SevenNet-0 (machine-learned potential) predicts that CdCu₂ZnO₄ (space group Cmmm, orthorhombic) (remark: without LO-TO splitting) has an ω_max(Γ) of 505 cm^-1.

DFT (PBEsol) gives In3Al4AsBi6 (space group R3m) (on the lattice of In3Al4AsSb6) a calculated energy band gap of 0.0 eV.

DFT (r2SCAN) gives ScPtCuTl (space group F-43m) a formation energy from the elements of -0.5 eV per atom.

PBEsol+U predicts that UGeO4 (space group I41/amd) has a maximum site-projected spin moment of 1.690 μ_B.

hybrid DFT (HSE06) predicts that SrTiH₄ (space group R3̄m, rhombohedral) has a calculated energy band gap of 0.0 eV.

DSH predicts that BaCaGeS₄ (space group P2₁/m, monoclinic) has a strong-absorption onset (α = 10 μm⁻¹) of 5.204 eV, a R at 589 nm of 13.52 %, a real part of the complex refractive index at 589 nm of 2.163, an extinction coefficient at 589 nm of 0.000, a real part of the complex refractive index at 193 nm of 3.088 and an extinction coefficient at 193 nm of 0.792.

PET-OMat-S (machine-learned potential) gives Rh2NiCuAl4 (space group Amm2) (on the lattice of Co2NiCuAl4) a B0 of 233 GPa.

r2SCAN+D3(BJ) predicts that C₆H₆ClN (space group P2₁/m, monoclinic) has a density of 1.424 g/cc, an average nearest-neighbor distance of 1.188 Å, a lattice constant a of 6.069 Å, a cell length b of 6.371 Å, a lattice parameter c of 7.724 Å and a conventional unit cell angle β of 95.22 degrees.

HLE17 gives CrNi₇ (space group P4/mmm, tetragonal) a density of electronic states g(E) within roughly 0.2 eV on either side of the Fermi level of 1.389 states/eV per atom and a degree of spin polarisation around EF of -37.68 %.

DFT-LDA gives Hf₄Pt₄TlInSb₂ (space group I4̄, tetragonal) a reciprocal of the direction-averaged inverse hole effective mass of 0.404 m0.

DFT (r2SCAN) gives Ti₃Ni₅ (space group Cmmm, orthorhombic) (remark: doubtful: it includes the strain energy of another functional's geometry) a formation energy from the elements of -0.4 eV per atom.

EAM (force field) gives MgTaCu₄ (space group F4̄3m, cubic) ((001) biaxial strain, ε = +1.5%) a strain-induced change in total energy of 2.109 meV atom⁻¹ and a half-trace of the in-plane stress tensor (compression negative) of 1.526 GPa.

vdW-DF3-opt1 gives Cu₃Ga (space group Pm3̄m, cubic) an atomic volume of 12 Å³ per atom.

hybrid DFT (HSE06) predicts that Ca₂PdAu₃In₂ (space group P3m1, trigonal) has a calculated energy band gap of 0.0 eV.

rev-vdW-DF2 predicts that GaAlSe3 (space group Cmc21) (+1% uniaxial strain along [001]) has an atomic volume of 24 Å³ per atom.

DFT (r2SCAN) predicts that V₃Cr₄ (space group R3̄, rhombohedral) has a lattice constant a of 10.79 Å, a lattice parameter c of 4.995 Å, a density of 7.144 g/cc, an average nearest-neighbor distance of 2.480 Å, a minimum distance from Cr to its nearest neighbors of 2.475 Å and a longest Cr–neighbour distance in the first coordination sphere of 2.522 Å.

DFT (PBEsol) predicts that Li₂CdSiS₂Se₂ (space group C2, monoclinic) has a static dielectric constant ε0 of 8.

DFT (r2SCAN) gives HgZn3S3Te (space group R3m) an atomic volume of 23 Å³ per atom.

r2SCAN+D3(BJ) predicts that C₃₀H₁₂O₄ (space group P1̄, triclinic) (at 4 gigapascals) (remark: doubtful: the cell isn't fully relaxed) has an atomic volume of 8 Å³ per atom. Experimentally, C30H12O4 (P-1) at ambient pressure has a volume of 9.88 Å³/atom (298 K, diffraction).

hybrid DFT (HSE06) gives MgZnNa₄Si₂Se₈ (space group Amm2, orthorhombic) (at 2 gigapascals) (remark: doubtful) a reciprocal of the direction-averaged inverse hole effective mass of 0.964 m0.

DFT (r2SCAN) predicts that 18R-ZnS (space group R3m, rhombohedral) has a formation energy from the elements of -1.0 eV per atom. Experiment gives ZnS (phase not stated) a formation enthalpy of -206 kJ/mol (298 K).

hybrid DFT (HSE06) gives Al4SnSiTe2 (space group I-4) a calculated minimum direct band gap of 1.566 eV.

PET-MAD-S 1.6 (machine-learned potential) gives Sc₅GeTe₄ (space group I4/m, tetragonal) (+3% shear, axes [100] and [001]) a strain-induced change in total energy of 1.803 meV atom⁻¹ and a shear stress component of 0.774 GPa.

vdW-DF3-opt1 gives Pt₃SSe₅ (space group P31m, trigonal) (uniaxial strain ∥ [112̄0]: +1.5%) a calculated energy band gap of 0.0 eV.